Calculated properties

crystal; symmetry; case; theory; result; measured
Ba₄SnO₆; R3̄c; -; HSE06; "computed direct gap Eg^dir 4.13 eV; computed fundamental gap including spin–orbit effects 4.12 eV"; -
indium(II) sulfide; C2/c; no spin; r2SCAN+rVV10; volume per atom 26.4 A^3/atom; InS (Pnnm): volume 23.29 Å³/atom (diffraction)
Th₅Bi₃; P6₃/mcm; (101̄2) surface; r2SCAN+rVV10; specific surface energy 1.08 J/m^2; -
La₃Si₂; R3̄; (0001) surface; r²SCAN; WF 2.47 eV; -
Li3Mg22TiGe13; R3; -; r²SCAN; bulk modulus B 54 GPa; -
ScMoGe; P4/nmm; -; r²SCAN; magnetization M 0.00 μ_B/atom; -
LuCuThS₄; P4₁22; -; r²SCAN; ΔHf -1.78 eV per atom; -
Ca4YSb3; P-31m; (2-1-11) surface; r²SCAN; specific surface energy 0.70 J/m^2; -
Ba₂Ir₃Ge₃; P6₃/mcm; -; r2SCAN+rVV10; "volumetric mass density 8.58 g/cm3; formation energy ΔEcp relative to the most competing phases 290 meV atom⁻¹; cohesive energy Ec 5.32 eV per atom; total DOS at the Fermi energy 0.36 per eV per atom"; -
Sc₅Hf₆N₁₂; P3̄m1; -; r²SCAN; "modulus of rigidity 127 GPa; tensile modulus 316 GPa"; -
Mg₇In₂; P3̄1m; -; r²SCAN; volume per atom 22.7 A^3/atom; -
SrSnAs₂; I4/mcm; -; HSE06; computed direct gap Eg^dir 1.04 eV; -